Computed values

DFT (PBE) run on W2MoTeS2Se3, sheet finished: mixing energy relative to isostructural W2MoS3Se3 and W2MoTe3Se3 sheets = 10.88 meV per atom
DFT (PBE) run on (100)-oriented FeAlF5 surface [#71], 3.6 Å thick film finished: electron affinity (EA) = 4.80 eV
DFT (r2SCAN) run on (001)-oriented YNbO4 surface [#13], 7.9 Å thick film finished: electron affinity (EA) = 3.47 eV
PET-OMat-S (machine-learned potential) run on SbTaSe4 [#8], nanosheet, 1-layer (remark: doubtful: it includes the strain energy of another functional's geometry) finished: formation energy from the elements = -0.37 eV atom⁻¹
HSE06@PBE run on SnSSe [#11], biaxial ε∥ = +1.6% in (100) ({0001} in hexagonal indices) finished: computed max. energy gap near EF = 1.230 eV, computed occupied-unoccupied gap = 1.230 eV [experiment: SnSSe (alloy, P-3m1): band gap = 1.59 eV (nanostructure, diffuse reflectance)]
DFT (PBEsol) run on In2Ga3AlAs6 [#8] (remark: doubtful: the gap is so narrow that the bands may be inverted) finished: hole conductivity effective mass (directional harmonic mean) = 0.054 m0
RPBE run on (110)-oriented Cu4Zn surface [#87], 4.1 Å thick film finished: electronic DOS in a window of about ±0.2 eV centered on the Fermi energy = 0.327 states/eV per atom
HSE06@PBE run on (110)-oriented HfSiO4 surface [#216], 11.6 Å thick film finished: computed smallest valence-to-conduction band gap at the same k-point = 2.640 eV
DFT (PBEsol) run on NiAs, (11-20)-oriented slab, thickness ~7 Å, Co replacing the outermost Ni atoms finished: average nearest-neighbour interatomic distance = 2.295 Å, vertical height h between the lowest and highest atoms = 5.722 Å, separation between a replacement atom and the closest atom in the rest of the thin film = 2.235 Å
DFT (r2SCAN) run on tetragonal SrMoO4 finished: volume per atom = 14.6 Å³/atom [experiment: volume = 14.59 Å³/atom (diffraction)]
PET-OMat-S+D3(BJ) (machine-learned potential) run on TiPBr [#156] finished: lowest ω_opt(Γ) (< 0 if imaginary) = 110.4 cm^-1
DFT (PBEsol) run on Ba3SrS6 [#44] finished: electron effective mass = 0.60 m0
r²SCAN+D4 run on SrLaCuO4 [#107], point defect V_O^0 (next to 1 Cu and 1 La), 35-atom host supercell finished: electronic DOS in a window of about ±0.4 eV centered on the Fermi energy = 0.241 states/eV per atom
DFT (PBE) run on (11-20)-oriented Ag2ClBr surface [#166], 6.1 Å thick film finished: computed band gap = 0.74 eV
DFT (PBEsol) run on MgTaReZn [#216], point defect Mo_Re, 1 of 8 replaced finished: electronic DOS in a window of about ±0.4 eV centered on the Fermi energy = 0.572 states/eV per atom
DFT (PBEsol) run on MoRu [P-6m2] finished: volume per atom = 14.3 Å³/atom
hybrid DFT (HSE06) run on (100)-oriented ZrHfSe4 surface [#119], 10.5 Å thick film finished: ionization potential = 6.24 eV
SevenNet-0 (machine-learned potential) run on Pb4S3Se [#47] finished: volume per atom = 27.8 Å³/atom
PET-OMat-S+D3(BJ) (machine-learned potential) run on InGaS2 [#187], point defect V_S^0 (next to 3 In), 32 atoms per supercell, pure elements as reference finished: defect formation energy = 2.16 eV
MACE-MPA-0 (machine-learned potential) run on YbZrSi2 [Amm2], (010) surface, 4.1 Å film finished: specific surface energy = 1.42 J/m²
DFT (PBE) run on (11-20)-oriented InAlPAs surface [#160], 6.2 Å thick film finished: ionization potential = 5.27 eV
MACE-MPA-0 (machine-learned potential) run on LaSiGeNbO8 [I-4m2] finished: volume per atom = 12.8 Å³/atom
MS2 run on (11-20)-oriented Ta2CAl surface [#166], 9.2 Å thick film finished: electronic DOS in a window of about ±0.2 eV centered on the Fermi energy = 0.527 states/eV per atom
HSE06@PBE run on (010)-oriented TaNbO5 surface [#11], 7.7 Å thick film finished: electron affinity (EA) = 3.35 eV